DFT results

crystal  symmetry  method  remark  ΔEf [eV atom⁻¹]  experiment
dioptase (CuSiO₃·H₂O)  -  revPBE+D3  -  -1.43  formation enthalpy = -324.8 kcal/mol for CuSiO3(H2O) (dioptase)
KNb₃O₈ (potassium niobium oxide)  Cmcm  rev-vdW-DF2  -  -2.77  -
chalcopyrite CdSnP₂  -  optB88-vdW  -  -0.11  formation enthalpy = -89.8 kJ/mol
Laves phase CsBi₂  Fd3̄m  LDA  -  -0.39  -
intermetallic HfMo₂  Fd3̄m  vdW-DF3-opt2  -  -0.15  formation enthalpy = -19.2 kJ/mol (powder, high-temperature direct synthesis calorimetry)
orthorhombic PbCl₂  -  HSE06+D3  -  -1.33  formation enthalpy = -1.242 eV/atom (298 K)
full-Heusler Rh₂MnGe  -  PBE  -  -0.43  -
CeN (cerium nitride)  Fm3̄m  vdW-DF-cx  -  -1.62  formation enthalpy = -78.2 kcal/mol (298 K)
rock-salt BaO  Fm-3m  r²SCAN  -  -2.76  formation enthalpy = -553.5 kJ/mol, or -2.868 eV/atom (NaCl type, 298 K)
InCl₃ (indium chloride)  C2/m  revPBE  it relaxed far from the starting structure  -1.09  formation enthalpy = -128.4 kcal/mol (298 K)
AlH3  R-3c  r²SCAN  -  -0.07  formation enthalpy = -12 kJ/mol (298 K, calorimetry)
B2 RuGa  -  revPBE  -  -0.26  formation enthalpy = -70.8 kJ/mol (give or take 0.024, by direct synthesis calorimetry)
Co2FeSi  Fm-3m  PBE+D3  -  -0.41  formation enthalpy = -154 kJ/mol, or -0.398 eV/atom (powder, 298 K, high-temperature direct synthesis calorimetry)
CsCl-type TmCd  Pm-3m  r2SCAN+D4  -  -0.36  -
powellite (CaMoO₄)  -  HSE06+D3  -  -2.56  formation enthalpy = -1546 kJ/mol (powellite, tetragonal, 298 K)
FeO  Fm-3m  revTPSS  -  -0.93  formation enthalpy = -272 kJ/mol, or -1.41 eV/atom (powder, tabulated thermochemical value)
B2 RhAl  Pm-3m  rVV10  -  -1.04  formation enthalpy = -212.7 kJ/mol (powder, direct synthesis calorimetry)
jalpaite Ag₃CuS₂  -  r2SCAN+D3  -  -0.12  -
zabuyelite (Li2CO3)  C2/c  PBE  -  -1.91  formation enthalpy = -1200 kJ/mol (thermochemical compilation)
B2 ErAu  -  SCAN  -  -1.12  -
δ-Y₂S₃  -  r2SCANh  -  -2.44  formation enthalpy = -1180 kJ/mol (298 K)
tetragonal BiOBr  P4/nmm  PBE0  -  -1.12  formation enthalpy = -297 kJ/mol
InAs (indium arsenide)  -  PBE  -  -0.24  formation enthalpy = -57.7 kJ/mol (ZnS type, 298 K)
NaCaB5O6(OH)6·5H2O  P-1  r2SCAN+D3  -  -1.75  -
chalcopyrite CdGeP2  I-42d  optB86b-vdW  -  -0.09  formation enthalpy = -97.2 kJ/mol
CsYTe₃O₈  R3̄  revPBE+D3  -  -1.67  -
rock-salt LaN  Fm3̄m  PET-MAD (a learned potential that was trained on r2SCAN), at its own relaxed structure and not DFT's  -  -1.62  formation enthalpy = -303 kJ/mol, or -1.57 eV/atom (298 K)
LuCoC₂ (lutetium cobalt carbide)  Amm2  PBE  -  -0.33  -
orthorhombic LaGaO₃  -  r2SCAN+rVV10  -  -3.04  -
Na2ZnSn2S6  Fdd2  revPBE+D3  -  -0.74  -
α-BeSO₄  -  PBE+D3  -  -1.83  formation enthalpy = -1201 kJ/mol (298 K)
melilite-type Sr₂CdGe₂OS₆  -  PBEsol  -  -1.25  -